First-principles data

zinc-blende aluminum antimonide
functional: MS2
calculated band gap: 1.50 eV
observed: band gap 1.6 eV (zincblende, 0 K)

cristobalite-type BPO4 (I-4), on the r2SCAN structure
functional: mBJ
calculated band gap: 10.44 eV

Cs2CrO4 (Pnma)
functional: B3LYP
calculated band gap: 4.99 eV

demicheleite-(Cl) (bismuth sulfochloride), r2SCAN+rVV10 optimized structure
functional: G0W0@r²SCAN
calculated band gap: 2.83 eV
observed: band gap 1.89 eV (experimental value quoted from Springer Materials)

K2Ca(CO3)2 (R-3m)
functional: RPBE
calculated band gap: 4.24 eV

SnGa$_{4}$S$_{7}$ (Pc), using the r²SCAN-relaxed structure
functional: LAK
calculated band gap: 2.97 eV
observed: band gap 3.1 eV

rock-salt calcium telluride (Fm-3m)
functional: DFT-PBEsol
calculated band gap: 1.36 eV
observed: optical gap 4.1 eV

CsLiSO4 (Pnma)
functional: vdW-DF-cx
calculated band gap: 5.49 eV